DFT-PBEsol predicts that Rb2PbZnF6 (space group Fm-3m, #225) has a volume of 17.4 Å³ per atom.
MS1 predicts that ZnCdP4 (space group Pc, #7) has a volume of 21.6 Å³ per atom.
PET-OMAD-S (machine-learned potential) gives BaGa3Sn (space group I4mm) a volume of 24.3 Å³ per atom.
rVV10 predicts that Al2Se5 (space group C2/m) (-1% uniaxial strain along [010]) has a volume of 25.6 Å³ per atom.
GFN1-xTB (tight binding) gives In2AlGaP3As (space group Cm, #8) (-0.5% biaxial strain in the (010) plane) a volume of 23.8 Å³ per atom.
PET-MAD-S 1.6 (machine-learned potential) gives Hg3In3As2PSe3 (space group Cm, #8) (+1.5% biaxial strain in the (010) plane) a volume of 28.9 Å³ per atom.
When unstrained NaF (Fm-3m) is measured, the volume is 12.44 Å³/atom (303 K, diffraction). DFT (LDA) gives rock-salt NaF (space group Fm-3m, #225) (-1.5% biaxial strain in the (111) plane) a volume of 11.3 Å³ per atom.
r2SCAN+D3(BJ) gives MgCd2HgTe4 (space group Amm2, #38) a volume of 34.3 Å³ per atom.
DFT-PBEsol predicts that Al4P3As (space group R3m) (at 8 GPa) has a volume of 19.4 Å³ per atom.
DFT-PBEsol gives TiRhCuAl (space group F-43m) a volume of 13.6 Å³ per atom.
DFT-PBEsol gives HfScB4 (space group P6/mmm) a volume of 9.8 Å³ per atom.
DFT-r2SCAN predicts that Rb2AgRhF6 (space group Fm-3m, #225) has a volume of 16.3 Å³ per atom.
DFT (LDA) predicts that PdAl2 (space group Fm-3m, #225) has a volume of 16.6 Å³ per atom.
SOGGA11-X gives NaSe (space group P63/mmc, #194) a volume of 26.1 Å³ per atom.
In the lab, CdS (F-43m) shows a volume of 24.81 Å³/atom (diffraction). Stillinger-Weber (force field) gives CdS (space group R3m, #160) a volume of 24.8 Å³ per atom.
DFT-PBEsol predicts that Sr2SeF2 (space group I4/mmm) has a volume of 20.2 Å³ per atom.